First-principles data

crystal  space group  system  method  remark  result  expt.
LiO  P4₂/mnm  at 20 gigapascals  MACE-MPA-0+D3(BJ) (machine-learned potential)  -  volume 7.4 Å³ per atom  LiO (P63/mmc) at ambient pressure: volume 8.37 Å³/atom (diffraction)
NaCaLuH₆  P-6  -1% isotropic strain within the (0001) plane  r²SCANh  -  calculated band gap 4.25 eV  -
BaGaN  P4/nmm  -  DFT-PBEsol  without LO-TO splitting  highest zone-center phonon frequency 650 cm⁻¹  -
Te₂O₂SeS  Pm  -  BEEF-vdW  doubtful: it relaxed to a cell whose proportions differ from the given one's by over 8%  highest zone-centre vibration of the computed cell 609.3 cm⁻¹  -
Sc₆CuAuIn₄  I4/mmm  -  MACE-MPA-0 (machine-learned potential)  without LO-TO splitting  highest zone-center phonon frequency 196 cm⁻¹  -
Nb3Ru  Pm-3n  -  mBEEF  -  volume 16.6 Å³ per atom  -
MgHfPd₂  Fm-3m  +2% isotropic strain within the (111) plane  DFT-r2SCAN  -  lowest optical phonon at the zone centre (negative if imaginary) 86.91 cm⁻¹  -
SrGa₂P₂  R-3m  -  OFR2  -  calculated smallest direct gap 0.497 eV  -
dhcp Pd  -  ε_[11-20] = -1.6%, uniaxial  DFT-r2SCAN  without LO-TO splitting  highest zone-center phonon frequency 219 cm⁻¹  -
V₅RuSi₂  P-4m2  -  BEEF-vdW  -  density of states within about 0.2 eV of the Fermi level 0.538 states/eV per atom  -
AgInSnS₄  I-4  -  DFT-PBEsol  -  hole mass (harmonic mean over directions) 0.370 m_e; shear modulus (Hill average) 15.71 GPa; Young's modulus (Hill average) 39.92 GPa; elastic constant C11 39.78 GPa; elastic constant C12 21.09 GPa  -
Ir₂Cu₃Al₃  P-62m  -  DFT-r2SCAN  -  resistivity from phonons at 300 K (in the basal plane) 12.70 μΩ cm; resistivity from phonons at 300 K (along c) 14.68 μΩ cm; electron-phonon coupling constant λ 0.301; electrons' mean free path at 300 K 11.28 nm  -